{"formula": "Au2Ho", "sg": "I4/mmm, tetragonal", "xc": "PBE0", "formation energy [eV/atom]": -0.91}
{"formula": "orthorhombic Ru2Si3", "xc": "HSE06 hybrid DFT", "formation energy [eV/atom]": -0.80}
{"formula": "NbNi3", "sg": "Pmmn", "xc": "DFT (PBEsol)", "formation energy [eV/atom]": -0.33, "expt.": "formation enthalpy = -130 kJ/mol (give or take 0.049, by calorimetry)"}
{"formula": "tetragonal VCeO4", "sg": "I4_1/amd, tetragonal", "xc": "r2SCAN+D4", "formation energy [eV/atom]": -3.29}
{"formula": "cubic Laves phase Pt2Ce", "xc": "r2SCAN+D4", "formation energy [eV/atom]": -1.12}
{"formula": "Al5Er3O12", "sg": "Ia-3d, cubic", "xc": "r2SCAN0", "formation energy [eV/atom]": -3.69}
{"formula": "UAl3", "sg": "Pm-3m", "xc": "optB86b-vdW", "formation energy [eV/atom]": -0.13, "expt.": "formation enthalpy = -105.5 kJ/mol, or -0.2734 eV/atom (cubic, 298 K)"}
{"formula": "CoBr2", "sg": "P-3m1, trigonal", "xc": "r2SCAN0", "formation energy [eV/atom]": -1.19, "expt.": "formation enthalpy = -220.9 kJ/mol, or -0.7632 eV/atom (C6, 298 K)"}
{"formula": "InCsCl3", "sg": "I4/m, tetragonal", "xc": "PBE+D3", "formation energy [eV/atom]": -1.61}
{"formula": "L12 Rh3Th", "xc": "DFT (PBEsol)", "formation energy [eV/atom]": -0.67, "expt.": "formation enthalpy = -241 kJ/mol (high-temperature direct synthesis calorimetry)"}
{"formula": "SnGa4Ba4Se12", "sg": "P-42_1c, tetragonal", "xc": "revPBE+D3", "formation energy [eV/atom]": -1.19}
{"formula": "MoB-type WB", "xc": "r2SCAN meta-GGA", "formation energy [eV/atom]": -0.38, "expt.": "formation enthalpy = -17 kcal/mol (298 K)"}